DFT results

Ba2IrPdO6 in Fm-3m, on the lattice of Ba2IrNiO6; HISS; net spin moment 0.50 μ_B/atom
SrCuZn in P4/nmm; r2SCAN+rVV10; N(E) within ~0.2 eV of E$_{F}$ 0.570 states/eV per atom
monoclinic tin monosulfide in P2$_{1}$/m; r2SCAN+rVV10; V/N 24.2 Å³/atom; vs experiment: SnS (Pnma): volume = 24.31 Å³/atom (diffraction)
hexagonal Mo$_{4}$ZnGaC$_{2}$ in P$\bar{6}$m2; PET-MAD-S 1.6 (machine-learned potential); lowest zone-center optical phonon frequency (negative if imaginary) 71.81 cm^-1
tetragonal mercury telluride in P4$_{2}$/mnm, (001) plane strained biaxially by +0.5%; optPBE-vdW (remark: without LO-TO splitting); highest-frequency Γ mode without LO–TO splitting 125 cm^-1; vs experiment: HgTe (zinc blende, F-43m): highest zone-centre phonon = 116 cm⁻¹ (film, 1.5 K, resonant Raman scattering)
PdTeSe in P21/c, +1.6% uniaxial strain along [010]; r2SCAN+rVV10; V/N 22.6 Å³/atom
tetragonal CdHg$_{2}$ZnTe$_{4}$ in P$\bar{4}$m2, (110) plane strained biaxially by +2%; hybrid DFT (HSE06) (remark: without LO-TO splitting); highest-frequency Γ mode without LO–TO splitting 172 cm^-1
tetragonal Ag$_{2}$CdGeS$_{4}$ in I$\bar{4}$, (001) plane strained biaxially by +0.75%; MACE-MPA-0 (machine-learned potential); ΔE vs. the undeformed cell 0.330 meV atom⁻¹; direction-averaged in-plane stress σ$_{ip}$ (positive for tension) 0.295 GPa
tetragonal Tl$_{2}$HSBr in P4mm; DFT-PBEsol; E$_{f}$ -0.47 eV atom⁻¹
tetragonal ScPtCd in I4mm; DFT-PBEsol; N(E) within ~0.2 eV of E$_{F}$ 0.320 states/eV per atom; mean carrier speed at the Fermi energy 5.417 10⁵ m/s; G$_{VRH}$ 46.96 GPa; VRH Young's modulus 124.5 GPa; second-order elastic constant C$_{11}$ 158.2 GPa; second-order elastic constant C$_{12}$ 126.2 GPa
LaAgOSe in P4/nmm, -2% uniaxial strain along [001]; r2SCAN+D3(BJ)-ATM (remark: without LO-TO splitting); highest-frequency Γ mode without LO–TO splitting 436 cm^-1
tetragonal BaSrCu$_{2}$S$_{2}$F$_{2}$ in P4mm, shear strain of +3.6% between the [110] and [001] directions; DFT-PBEsol; lowest zone-center optical phonon frequency (negative if imaginary) 65.38 cm^-1; direction-averaged optical dielectric constant 5.706; static refractive index n(0) averaged over directions 2.389
KLiZnTe2 in Cm; TASK; computed E$_{gap}$ 2.12 eV
orthorhombic LaScInN$_{3}$ in Imm2; r2SCAN+rVV10; E$_{f}$ -1.20 eV atom⁻¹
rhombohedral indium monoselenide; rev-vdW-DF2; computed smallest direct gap 0.162 eV; vs experiment: smallest direct gap = 1.35 eV (rhombohedral)
rhombohedral LiGaSn$_{2}$O$_{6}$ in R3; DFT-PBEsol; E$_{f}$ -1.84 eV atom⁻¹
rock-salt strontium oxide; RPA@r2SCAN; E$_{f}$ -3.03 eV atom⁻¹; vs experiment: formation enthalpy = -592 kJ/mol (NaCl type, 298 K)
Sr6SnO8 in Fm-3m; DFT (r2SCAN); lowest zone-center optical phonon frequency (negative if imaginary) 73.56 cm^-1; direction-averaged optical dielectric constant 3.345; static refractive index n(0) averaged over directions 1.829; birefringence Δn (n$_{e}$ − n$_{o}$) 0.000
hexagonal ZrTiAs$_{2}$ in P6$_{3}$mc; DFT-PBEsol; second-order elastic constant C$_{33}$ 215.7 GPa; second-order elastic constant C$_{44}$ 123.3 GPa; Poisson's ratio (Hill) 0.260; isotropic aggregate V$_{P}$ 5.896 km s⁻¹; polycrystalline shear wave velocity 3.356 km s⁻¹; θ$_{D}$^el 421.4 K
rhombohedral Ti$_{2}$PdTe$_{3}$Se$_{3}$ in R3; PET-OMAD-S (machine-learned potential) (remark: doubtful: it includes the strain energy of another functional's geometry); E$_{f}$ -0.68 eV atom⁻¹
kesterite-type CZTS, +2% [001] uniaxial strain; hybrid DFT (HSE06) (remark: without LO-TO splitting); highest-frequency Γ mode without LO–TO splitting 353 cm^-1; vs experiment: unstrained Cu2ZnSnS4 (I-4): highest zone-centre phonon = 352 cm⁻¹ (single crystal, polarised Raman scattering)
tetragonal Cd$_{3}$Zn$_{2}$SeTe$_{4}$ in I$\bar{4}$m2; DFT (r2SCAN) (remark: without LO-TO splitting); highest-frequency Γ mode without LO–TO splitting 192 cm^-1
trigonal AcCuTeO$_{6}$ in P312, shear strain of +1.2% between the [11$\bar{2}$0] and [0001] directions; PBEsol0; net spin moment 0.22 μ_B/atom
CdSn4Se4Te in Imm2, on the lattice of CdZn4Se4Te; DFT-PBEsol; lowest zone-center optical phonon frequency (negative if imaginary) -117.4 cm^-1
orthorhombic Sn$_{2}$GeSiO$_{8}$ in Imm2; DFT (LDA) (remark: doubtful: it includes the strain energy of another functional's geometry); E$_{f}$ -2.21 eV atom⁻¹
monoclinic nickel tungstate in P2/c, (100) plane strained biaxially by +1.5%; DFT-PBEsol (remark: not the ground state; without LO-TO splitting); highest-frequency Γ mode without LO–TO splitting 823 cm^-1; vs experiment: unstrained NiWO4 (monoclinic wolframite, P2/c): highest zone-centre phonon = 892 cm⁻¹ (single crystal, 300 K, polarized Raman scattering)
TeO2 in C2, +1.5% biaxial strain in the (100) plane; hybrid DFT (HSE06); computed smallest direct gap 4.313 eV; vs experiment: unstrained TeO2 (alpha-TeO2 (paratellurite), P41212): smallest direct gap = 3.79 eV (powder, diffuse reflectance spectroscopy)
Hf6N2O in P-31m; rev-vdW-DF2; V/N 15.1 Å³/atom
trigonal InGa$_{2}$PSb$_{2}$ in P3m1, under 4 GPa pressure; hybrid DFT (HSE06); computed E$_{gap}$ 0.00 eV
tetragonal La$_{2}$RuPd in P4/mmm; PET-OMat-S (machine-learned potential); bulk elastic modulus 78 GPa
tetragonal ScAlN$_{2}$ in P4/nmm, under 3 GPa pressure; PET-OMAD-S (machine-learned potential) (remark: without LO-TO splitting); highest-frequency Γ mode without LO–TO splitting 776 cm^-1
orthorhombic Ti$_{4}$Ta$_{4}$SiGe$_{3}$ in Amm2, (100) plane strained biaxially by -1.2%; MACE-MPA-0 (machine-learned potential) (remark: without LO-TO splitting); highest-frequency Γ mode without LO–TO splitting 362 cm^-1